Ta3VSe10 (Pm) | PET-MAD-S 1.6 (machine-learned potential) (remark: without LO-TO splitting) | highest zone-center phonon frequency: 280 cm-1
Pb2TiSnO6 (I4mm) | MACE-MPA-0 (machine-learned potential) (remark: without LO-TO splitting) | highest zone-center phonon frequency: 724 cm-1
CDP (CsH2PO4) (P2_1/m), -4.5% [001] uniaxial strain | r2SCAN | longest distance from P to its first shell of neighbours: 1.580 Å | mean transverse strain: 1.380 %
GaAlN2 (C2/m) | PBEsol | volume: 10.5 Å³/atom
Ba2NbSnO6 (P4/mmm), +1.6% biaxial strain in the (110) plane | revTPSS (remark: doubtful) | density of states within about 0.2 eV of the Fermi level: 0.117 states/eV per atom
La2NiTiS6 (Fm-3m) | MACE-MPA-0 (machine-learned potential) | formation energy: -1.30 eV/atom
Pb2SSe (C2/m), under biaxial strain of +3% in the (001) plane, other dimensions fixed | PBEsol (remark: doubtful: the gap is so narrow that the bands may be inverted) | hole mass (harmonic mean over directions): 0.133 m_e
In2ScAlO6 (P4/mmm) | MACE-MPA-0 (machine-learned potential) | bulk modulus: 136 GPa
AuSb3 (P4/mmm) | PBEsol | volume: 26.3 Å³/atom; vs measured: AuSb3 (Im-3m): volume 28.09 Å³/atom (diffraction)
cubic perovskite calcium titanium oxide, 1.5 GPa | GW (G₀W₀@PBE) | theoretical band gap: 3.44 eV; vs measured: CaTiO3 (Pnma) at ambient pressure: band gap 3.4 eV
InGa2As3 (Imm2) | PBE (remark: doubtful) | elastic Debye temperature: 284.1 K
Hf2ZrS4Se2, 2D form, +3.2% uniaxial strain along the shortest lattice vector | PBE | ionization energy: 6.13 eV
TiSi7C8 (P3m1), -4.5% biaxial strain in the (0001) plane, other dimensions held | LDA | mean electron effective mass: 1.73 m_e
HfNbS4, sheet, +1.2% uniaxial strain along a shortest lattice vector | PBEsol | transverse strain in the plane: -0.235 %
Cd2Bi2S4IBr (Cm), +3.6% biaxial strain in the (001) plane | GLLB-SC | hole mass (harmonic mean over directions): 1.274 m_e
zinc silicate-II, under biaxial strain of +1.5% in the (001) plane, other dimensions fixed | mBJ | mean electron effective mass: 0.43 m_e
calcium hexaboride (CaB6) (Pm-3m) | PET-MAD-S 1.6 (machine-learned potential) | volume: 10.1 Å³/atom; vs measured: volume 10.21 Å³/atom (diffraction)
Co3Fe (Pm-3m) | BLYP | net magnetic moment: 1.89 μB/atom
Ba2FeMoSe6 (I4/m) | PET-OMat-S (machine-learned potential) | bulk modulus: 41 GPa
Rb2TaNbO6 (Pm), on the lattice of K2TaNbO6 | PBE0@PBE | theoretical band gap: 4.41 eV
wurtzite GaN (P63mc) | PET-MAD-S 1.6 (machine-learned potential) | shear modulus (Hill average): 109.4 GPa | Young's modulus (Hill average): 275.1 GPa | elastic constant C11: 348.1 GPa | elastic constant C12: 126.2 GPa | elastic constant C13: 91.92 GPa | elastic constant C33: 381.6 GPa; vs measured: shear modulus 123 GPa (isotropic average of measured elastic constants), Young's modulus 308 GPa (single crystal), C11 390 GPa (single crystal, 300 K), C12 145 GPa (wurtzite), C13 106 GPa (wurtzite), C33 398 GPa (single crystal, 300 K)
AlScHf2O7 (C2) | PBEsol | theoretical band gap: 4.01 eV
NbTa (Pm-3m) | rSCAN | density of states within about 0.2 eV of the Fermi level: 1.427 states/eV per atom | mean Fermi velocity: 5.498 10⁵ m/s
ScTiO3 (R-3c) | MACE-MPA-0 (machine-learned potential) | formation energy: -3.16 eV/atom
spinel MnCr2S4 (Fd-3m) | MACE-MPA-0 (machine-learned potential) (remark: not the ground state) | lowest optical phonon at the zone centre (negative if imaginary): 84.42 cm⁻¹
PbGeSSe (Pmm2) | PBE | formation energy: -0.34 eV/atom
CaAl2HfO6 (R32), 7.5 GPa | r2SCAN | volume: 9.4 Å³/atom
AgCu2Ge (F-43m), 6 GPa | PBEsol | volume: 13.4 Å³/atom
spinel Lu2CdS4 | LDA | mean electron effective mass: 0.20 m_e
SnAsGe2 (Pmm2) | PBEsol | longest distance from Ge to its first shell of neighbours: 2.887 Å
Hf4Ti2CN5 (P-3m1) | PBEsol | density of states within about 0.4 eV of the Fermi level: 0.279 states/eV per atom
MgCdGe2O6 (R3) | HSE06@PBE | theoretical band gap: 3.87 eV